{"formula": "Li₂LuCl₅(100)", "sg": "I4/m", "case": "film 4.0 angstroms in thickness", "xc": "RPBE", "theoretical band gap [eV]": 1.97}
{"formula": "CuSe2O5", "sg": "P-1", "case": "Bi substituting for Cu, 1 in 4", "xc": "r2SCAN+rVV10", "remark": "doubtful: the moment doesn't fit the electron count, so bands are partly filled on this k-mesh", "net magnetic moment of the simulation cell (spin only) [μ_B]": 0.631, "largest single-site spin moment (m_max) [μ_B]": 0.468}
{"formula": "Sc2Sb2SeTe5", "sg": "Cm", "case": "(010) surface, 8.0 Å film", "xc": "hybrid DFT (HSE06)", "remark": "doubtful: the step to a band edge, which was taken from another method's bands, may not hold here", "conduction band minimum below the vacuum level [eV]": 4.40}
{"formula": "monoclinic HfO2", "sg": "P21/c", "case": "(010) surface, 7.8 Å film", "xc": "revPBE", "conduction band minimum below the vacuum level [eV]": 1.17, "observed": "HfO2 (phase not stated): electron affinity = 2.7 eV"}
{"formula": "LaSe", "sg": "Immm", "xc": "PW91", "density of electronic states g(E) within roughly 0.4 eV on either side of the Fermi level [states/eV per atom]": 0.625}
{"formula": "WVSe3S", "case": "sheet", "xc": "PET-OMat-S (machine-learned potential)", "E_mix (reference: WVS₄ and WVSe₄ sheets of the same type) [meV/atom]": 0.822}
{"formula": "MoW₂O₉", "sg": "Cmmm", "xc": "r2SCAN+rVV10", "m_h* (harmonic average over directions) [m₀]": 1.863, "G_VRH [GPa]": 119.2, "Young's modulus (Voigt–Reuss–Hill average) [GPa]": 295.5, "maximum phonon frequency at Γ (simulation cell) [cm^-1]": 985.7, "ν_H": 0.240, "longitudinal sound speed in the polycrystalline material [km s⁻¹]": 7.842}
{"formula": "CdCl₂(001)", "sg": "Pnnm", "case": "film 5.8 angstroms in thickness", "xc": "DFT (PBEsol)", "conduction band minimum below the vacuum level [eV]": 4.76}
{"formula": "CoPtSi₂", "sg": "Pmn2₁", "xc": "DFT (PBE)", "density of electronic states g(E) within roughly 0.2 eV on either side of the Fermi level [states/eV per atom]": 0.203}
{"formula": "fcc Cu", "case": "substitutional Au dopant, on 1 of 27 sublattice sites", "xc": "DFT (LDA)", "density of electronic states g(E) within roughly 0.4 eV on either side of the Fermi level [states/eV per atom]": 0.285}
{"formula": "Si3C2Ge", "sg": "C2221", "case": "(110) surface, 9.1 Å film", "xc": "PW91", "ionization potential [eV]": 4.70}
{"formula": "ZrNBr", "sg": "R3̄m", "xc": "PBE+D3(BJ)", "unit-cell parameter a [Å]": 3.635, "unit-cell edge length c [Å]": 29.20, "calculated density [g/cm³]": 5.522, "mean distance to the closest neighbouring atom [Å]": 2.390, "average interlayer distance d [Å]": 9.732, "observed": "a = 3.64, c = 29.27 Å (single crystal, single-crystal X-ray diffraction)"}